Calculated properties

Formula & Space group & System & Theory & Remark & Result & lab value \\
\hline
orthorhombic Al1 O4 Sc1 Zn1 & Imma, #74 & - & DD-PBE0 & - & calculated lowest direct bandgap 6.096 eV & - \\
tetragonal Ga2 La1 Mg1 & P4/mmm, #123 & - & optB88-vdW & doubtful & Fermi velocity averaged over the Fermi surface 5.384 10⁵ m/s & - \\
L10 FePt & P4/mmm & - & PBEsol & - & ΔE_f -0.20 eV per atom & formation enthalpy -45.9 kJ/mol, or -0.238 eV per atom (give or take 0.02) \\
rhombohedral ordered Mg0.5Cd0.5O & R-3m, #166 & - & mTASK & - & calculated E_g 2.91 eV & - \\
tetragonal Ge1 Te4 Zn2 & I-42m, #121 & under uniaxial strain of +1.5% in the [100] direction & r²SCAN & - & average volume per atom 31.2 Å³/atom & - \\
tetragonal ordered W0.75Mo0.25Ge0.25Si1.75 & P4mm, #99 & - & rVV10 & - & ΔE_f -0.18 eV per atom & - \\
tetragonal Au1 In1 Sb2 & P-4m2, #115 & - & TPSS & doubtful: it includes the strain energy of another functional's geometry & ΔE_f 0.11 eV per atom & - \\
rhombohedral Cl1 H1 Te1 Zr1 & R3m, #160 & - & r2SCAN+D3(BJ) & - & density 5.316 g/cc; mean NN distance 2.440 Å; cell length a 3.626 Å; c-axis lattice parameter 21.00 Å; average distance from the Cl site to its 6 nearest neighbors 2.710 Å & - \\
monoclinic Al1 Ga1 O2 S2 Zn1 & C2, #5 & biaxially strained by +1% in the (001) plane & HSE06 & without LO-TO splitting & highest phonon wavenumber at q = 0 (without LO–TO splitting) 699 cm^-1 & - \\
orthorhombic As2 Bi1 La3 & Immm, #71 & - & HSE06 & - & average volume per atom 31.8 Å³/atom & - \\
rhombohedral Ga3 Mg2 Ru1 & R-3m, #166 & -3% biaxial (0001) strain at constant perpendicular cell length & SevenNet-l3i5 (machine-learned potential) & without LO-TO splitting & highest phonon wavenumber at q = 0 (without LO–TO splitting) 341 cm^-1 & - \\
rhombohedral S3 Se3 Sn5 Zn1 & R3, #146 & in the Cd5ZnS3Se3 lattice & r²SCAN & - & DOS within ~0.4 eV of E_F 0.326 states/eV per atom & - \\
trigonal ordered GaP0.875As0.125 & P3m1, #156 & - & r²SCAN & - & average volume per atom 20.6 Å³/atom & - \\
ZrNiCuZn & F-43m & - & r2SCAN+rVV10 & - & DOS within ~0.2 eV of E_F 0.735 states/eV per atom; Fermi velocity averaged over the Fermi surface 3.647 10⁵ m/s & - \\
BaZnO2 & Cmcm & - & r²SCAN & - & ε_s 17.1 & - \\
Ti2RhZn & Fm-3m & - & LDA & - & DOS within ~0.2 eV of E_F 1.118 states/eV per atom; Fermi velocity averaged over the Fermi surface 2.382 10⁵ m/s & - \\
tetragonal Hf1 Mg1 Sc2 & P4/mmm, #123 & - & MS1 & - & ΔE_f -0.03 eV per atom & - \\
trigonal Cs1 Ir1 Se2 & P-3m1, #164 & in the CsIrS2 lattice & r²SCAN & without LO-TO splitting & highest phonon wavenumber at q = 0 (without LO–TO splitting) 243 cm^-1 & - \\
tetragonal In2 O2 Sn1 Ti5 & I4/mmm, #139 & - & MACE-MPA-0 (machine-learned potential) & - & ΔE_f -1.03 eV per atom & - \\
trigonal La1 Sn2 & P-3m1, #164 & in the SrSn2 lattice & PBEsol & without LO-TO splitting & highest phonon wavenumber at q = 0 (without LO–TO splitting) 126 cm^-1 & - \\
tetragonal Al1 Pd2 Pt1 & I4/mcm, #140 & - & PBEsol & - & DOS within ~0.4 eV of E_F 0.584 states/eV per atom & - \\
theta-aluminum(III) oxide & - & biaxially strained by -2% in the (001) plane & PBEsol & - & calculated lowest direct bandgap 5.106 eV & unstrained Al2O3 (α (sapphire), R-3c): band gap 8.8 eV \\
triclinic ordered Ba0.5Ca0.5PAs & P-1, #2 & - & HSEsol & - & ΔH_mix relative to BaPAs (P21/m) and CaPAs (P21/m) 43.75 meV/atom & - \\
tetragonal Bi1 In1 & P4/mmm, #123 & - & PBEsol & - & average volume per atom 28.7 Å³/atom & Bi1 In1 (P4/nmm): volume 29.88 Å³/atom (diffraction) \\